DFT results

Task: estimate the r2SCAN result for a free-standing 2D crystal of WMo3S8.
Answer: conduction-band effective mass 0.40 m_0

Task: estimate the r2SCAN result for trigonal KTlBr2 in P-3m1, No. 164.
Answer: volume per atom 36.8 Å3/atom

Q: What does SevenNet-l3i5 (machine-learned potential) give for orthorhombic SiGe3O8 in Pmm2, No. 25?
A: The volume per atom is 9.3 Å3/atom.

Task: estimate the GW (G0W0@LDA) result for trigonal Mo2S3Se in P3m1, No. 156 (remark: doubtful).
Answer: calculated electronic band gap 1.05 eV
In experiments on Mo2S3Se (alloy, P63/mmc), the optical gap is 1.79 eV (1 layer, photoluminescence).

Q: What does PBEsol give for GaY2BN4 in Pm?
A: The conduction-band effective mass is 0.99 m_0.

Q: What does r2SCAN give for Ge3Si5 in Cm (+1% uniaxial strain along [100])?
A: The calculated electronic band gap is 0.68 eV.

Task: estimate the vdW-DF2 result for Ti4ZnSiC2 in P-6m2.
Answer: volume per atom 14.2 Å3/atom

Task: estimate the PBEsol result for orthorhombic Ti3MoAl8 in Imm2, No. 44 (+3% biaxial strain parallel to (001), zero out-of-plane strain).
Answer: near-Fermi-level density of states (DOS, window half-width ≈ 0.4 eV) 0.604 states/eV per atom, strain energy per atom 22.36 meV per atom and half-trace of the in-plane stress tensor (compression negative) 7.348 GPa

Q: What does MACE-MPA-0+D3(BJ) (machine-learned potential) give for tetragonal Cs2RbI3 in I4/mmm, No. 139 (ε_[001] = +1.5%, uniaxial)?
A: The strain energy per atom is 0.908 meV per atom and the uniaxial stress σ (positive in tension) is 0.351 GPa.

Task: estimate the MACE-MPA-0 (machine-learned potential) result for rhombohedral LiBS2 (lithium metathioborate) in R3m, No. 160 (same cell size and shape as LiBSe2) (remark: without LO-TO splitting).
Answer: highest phonon wavenumber at q = 0 (without LO–TO splitting) 815 1/cm

Task: estimate the PET-MAD-S 1.6 (machine-learned potential) result for tetragonal NbN (niobium(III) nitride) in I4_1md, No. 109.
Answer: volume per atom 10.9 Å3/atom
Measurements on NbN (Fm-3m) find a volume of 10.52 Å³/atom (diffraction).

Task: estimate the MACE-MPA-0 (machine-learned potential) result for trigonal NbZrTaO6 in P3m1, No. 156 (remark: without LO-TO splitting).
Answer: highest phonon wavenumber at q = 0 (without LO–TO splitting) 530 1/cm

Q: What does PBEsol give for CuZr in Pm-3m (+3% biaxial strain in the (111) plane)?
A: The net magnetic moment μ is 0.00 μ_B/atom.

Task: estimate the r2SCAN result for cubic antiperovskite lithium oxide chloride (+2.25% isotropic strain within the (111) plane).
Answer: volume per atom 12.1 Å3/atom

Task: estimate the PBE+U result for tetragonal Eu2Ni5C3 in P4/mbm, No. 127.
Answer: formation energy per atom -0.11 eV/atom

Task: estimate the PBEsol result for rhombohedral Al2PAs in R3m, No. 160 (ε_[1-100] = -0.5%, uniaxial).
Answer: average strain perpendicular to the loading direction 0.131 %